[GW (G0W0 from HSE06)] monoclinic BiSbS3 (C2/m): computed minimum direct energy gap = 1.850 eV
[DFT-HSE06] 2H-GaP: computed minimum direct energy gap = 2.176 eV, hole effective mass mh* harmonically averaged over directions = 0.285 m_0; vs observed: GaP (phase not stated): hole mass 0.6 m_e (4 K); GaP (wurtzite, P63mc): band gap 2.13 eV (nanostructure, 4 K)
[r²SCAN+D4+SOC] triclinic C10H6Te2 (P-1), -1.2% (001) biaxial strain: computed minimum direct energy gap = 2.296 eV
[DFT (LDA)] orthorhombic Cd2BeSeTe2 (Imm2), at the lattice parameters of BeZn2SeTe2: computed minimum direct energy gap = 1.218 eV
[r²SCAN0] delafossite CuAlO2 (R-3m), +2% uniaxial strain along [0001], other dimensions held: computed minimum direct energy gap = 5.000 eV
[DFT-HSE06] monoclinic PdS2O5 (C2/c), -1.2% (010) biaxial strain: computed minimum direct energy gap = 2.312 eV
[TASK] Ca6MoWO12 (R-3): computed minimum direct energy gap = 3.531 eV
[revM06] trigonal Cd3Se2Te (P31m): computed minimum direct energy gap = 2.720 eV
[DFT-HSE06] 15R-SiC, strained +1.5% in shear between [11-20] and [1-100]: computed minimum direct energy gap = 4.271 eV; vs observed: unstrained SiC (cubic, F-43m): smallest direct gap 6.0 eV (300 K)
[DFT-PBEsol] AlScCl6, atomically thin sheet, under an in-plane biaxial strain of +0.75%: computed minimum direct energy gap = 3.833 eV
[DFT-HSE06] cubic PbRhZrLi (F-43m): computed minimum direct energy gap = 2.256 eV, modulus of rigidity (Hill average) = 62.28 GPa, Hill Young's modulus EH = 161.0 GPa, elastic stiffness constant C11 = 185.9 GPa, elastic stiffness constant C12 = 101.4 GPa, elastic stiffness constant C44 = 80.79 GPa
[HSE03] Cu2CdSiSe3Te (Cm): computed minimum direct energy gap = 1.211 eV, hole effective mass mh* harmonically averaged over directions = 0.343 m_0
[DFT-HSE06] BeZn4S3Se2 (I-4m2): computed minimum direct energy gap = 3.365 eV
[DFT-HSE06] ZnSb2O6 (C2/m): computed minimum direct energy gap = 2.581 eV; vs observed: ZnSb2O6 (P42/mnm): band gap 3.35 eV (powder, UV-vis diffuse reflectance)
[DFT-HSE06] CsKNa2Zn4P4 (I4mm): computed minimum direct energy gap = 1.187 eV
[evGW0@r²SCAN] trigonal CaSbAsO6 (P312): computed minimum direct energy gap = 6.317 eV
[DFT-PBEsol] orthorhombic Au2PbSiSe4 (I222) (remark: doubtful: it relaxed to a cell whose proportions differ from the given one's by over 8%): computed minimum direct energy gap = 0.714 eV
[B3LYP] monoclinic Au2NaK3As2 (Pm), at a pressure of 8 GPa: computed minimum direct energy gap = 1.883 eV
[DFT-HSE06] monoclinic Al5InAs5Sb (Cm), uniaxial [010] strain of +0.8%: computed minimum direct energy gap = 1.744 eV, elastic strain energy = 0.492 meV/atom, σ_uniaxial (tensile > 0) = 0.815 GPa
[r²SCAN-L] triclinic C14H30Cl2N4O8 (P1), at a pressure of 3 GPa: computed minimum direct energy gap = 4.810 eV
[DFT-HSE06] SnSSe (P63mc), +3% biaxial strain in the (0001) plane, other dimensions held: computed minimum direct energy gap = 1.570 eV
[mTASK] Ge2Bi2Se5, atomically thin sheet, under an in-plane biaxial strain of +0.5%: computed minimum direct energy gap = 1.302 eV
[DFT-HSE06] orthorhombic ZnHgSeTe (Pmn2_1), uniaxial [100] strain of -1% (remark: doubtful): computed minimum direct energy gap = 0.501 eV
[HSE06+D3(BJ)] monoclinic BiAs7S12 (Pm), at the lattice parameters of BiAs7Se12: computed minimum direct energy gap = 1.416 eV, hole effective mass mh* harmonically averaged over directions = 2.667 m_0